Computed values

TiCrGe in P4/nmm by r2SCAN → bulk modulus 126 GPa
Mn2Ni in Immm by r2SCAN → bulk modulus 113 GPa
CuTiTaO$_{5}$ in P2$_{1}$ by r2SCAN → bulk modulus 66 GPa
Li3SrCuS3 in R3m by r2SCAN → bulk modulus 53 GPa
zinc blende manganese phosphide by r2SCAN → bulk modulus 72 GPa [measured: MnP (MnP-type orthorhombic, Pnma): bulk modulus 116 GPa (high-pressure diffraction)]
MgV2B6 in P63/mmc by PBEsol → bulk modulus 247 GPa
Zr$_{5}$Pb$_{3}$O in P6$_{3}$/mcm by r2SCAN → bulk modulus 119 GPa
V$_{3}$Mn$_{4}$Ga in Im$\bar{3}$m by r2SCAN → bulk modulus 103 GPa
ordered Na$_{0.5}$Li$_{0.5}$TiHF$_{6}$ in C2/c by r2SCAN → bulk modulus 28 GPa
KNiO2 in P-1 by r2SCAN → bulk modulus 58 GPa
Hg2Ti4N3 in R-3m by r2SCAN → bulk modulus 171 GPa
SrMnO$_{2}$ in P3m1 by r2SCAN+U → bulk modulus 93 GPa
Co$_{3}$Si in Cmcm by r2SCAN → bulk modulus 227 GPa
potassium arsenide (K$_{3}$As) in P6$_{3}$/mmc by r2SCAN+rVV10 → bulk modulus 15 GPa
La$_{2}$ZnO$_{2}$ in I4/mmm by r2SCAN → bulk modulus 57 GPa
Si$_{3}$PCl in Pmn2$_{1}$ by r2SCAN+rVV10 → bulk modulus 35 GPa
SrGe$_{2}$Si$_{2}$O$_{7}$ in R$\bar{3}$ by r2SCAN → bulk modulus 78 GPa
orthorhombic barium disilicide by r2SCAN → bulk modulus 34 GPa [measured: bulk modulus 27.94 GPa (powder, high-pressure X-ray diffraction)]
Cs$_{4}$SiBr$_{3}$ in I$\bar{4}$3m by r2SCAN → bulk modulus 9 GPa
cubic strontium fluoride by r2SCAN+rVV10 → bulk modulus 77 GPa [measured: bulk modulus 71.4 GPa (at 298 K, by ultrasonic pulse superposition, on a single crystal)]
ThCr2Si2-type SrCo$_{2}$Si$_{2}$ by r2SCAN → bulk modulus 82 GPa
Ti$_{2}$VZn in P4$_{2}$/mmc by r2SCAN → bulk modulus 118 GPa
Fe$_{3}$Ni$_{24}$Si$_{5}$ in Pm$\bar{3}$m by r2SCAN → bulk modulus 228 GPa
Fe$_{3}$Ga$_{3}$Ge$_{4}$ in Im$\bar{3}$m by r2SCAN → bulk modulus 98 GPa
Li$_{2}$LaCu$_{3}$Ru$_{2}$O$_{12}$ in Pn$\bar{3}$ by r2SCAN+U → bulk modulus 135 GPa
Nb$_{2}$Fe$_{3}$Sn in P6$_{3}$/mmc by r2SCAN → bulk modulus 157 GPa
copper titanate (CuTiO$_{3}$) in Cc by r2SCAN+U → bulk modulus 156 GPa
ordered ZnTe$_{0.5}$S$_{0.5}$ in Cm by r2SCAN → bulk modulus 61 GPa
Mn5SiO12 in P-1 by r2SCAN+U → bulk modulus 257 GPa
HfNbFe3Rh in R3m by r2SCAN → bulk modulus 177 GPa
TiVN2 in P63/mmc by r2SCAN → bulk modulus 254 GPa
Ni$_{5}$Mn$_{4}$Al$_{6}$Ge$_{3}$O$_{24}$ in Cm by r2SCAN → bulk modulus 192 GPa